Computed values

CdZnS2 (P3m1, no. 156), lattice fixed to that of CdZnSe2 / PET-OMAD-S (machine-learned potential) / bulk modulus K: 34 GPa
B2 rhodium aluminide / DFT-PBE / atomic volume: 13.5 Å^3/atom
Sc3SbSe3Te3 (Cm, no. 8) / DFT-PBE / calculated direct gap Eg,dir: 0.681 eV
anatase-type zirconium oxide (I4_1/amd, no. 141) / rigid-ion Morse (force field) / atomic volume: 14.2 Å^3/atom [lab value: ZrO2 (P21/c): volume 11.88 Å³/atom (diffraction)]
Sr2Ca2Sb2O (Imm2) / DFT-PBE / atomic volume: 28.8 Å^3/atom
InGa2AlP4 (P-4m2, no. 115) / DFT-PBEsol / atomic volume: 21.4 Å^3/atom
TeSe3 (P4/mmm, no. 123), under uniaxial strain of +0.8% in the [001] direction / DFT-r2SCAN / atomic volume: 24.9 Å^3/atom
FeB-type zirconium monosilicide / PBE+D2 / atomic volume: 17.3 Å^3/atom [lab value: volume 17.41 Å³/atom (diffraction)]
InBP2 (R3m, no. 160), under 3 GPa pressure / PBE+D3 / atomic volume: 17.6 Å^3/atom
NaBe3NiF9 (P-6c2, no. 188) / DFT-r2SCAN / maximum local spin moment: 1.790 μ_B
zirconium triselenide (ZrSe3) (P2_1/m, no. 11) / DFT-HSE06 / calculated direct gap Eg,dir: 1.398 eV
TaTiGe2 (Immm, no. 71) / MACE-MPA-0 (machine-learned potential) / formation energy: -0.29 eV/atom
TiMoSe4 (P-6m2, no. 187), under +0.75% shear between [0001] and [11-20] / rev-vdW-DF2 / calculated energy gap: 0.00 eV
iron(III) chloride (FeCl3), nanosheet / DFT-PBE (remark: doubtful) / mh* (harmonic average over directions): 4.611 m_0
ZrSiC2 (R3m) / PET-MAD-S 1.6 (machine-learned potential) / atomic volume: 13.4 Å^3/atom
HfTa2NbO8 (Imm2, no. 44), under uniaxial strain of -3% in the [010] direction / DFT-r2SCAN / N(E) within ~0.4 eV of EF: 0.299 states/eV per atom / total energy per atom referenced to zero strain: 13.24 meV atom⁻¹ / axial stress under uniaxial loading (tensile positive): -11.17 GPa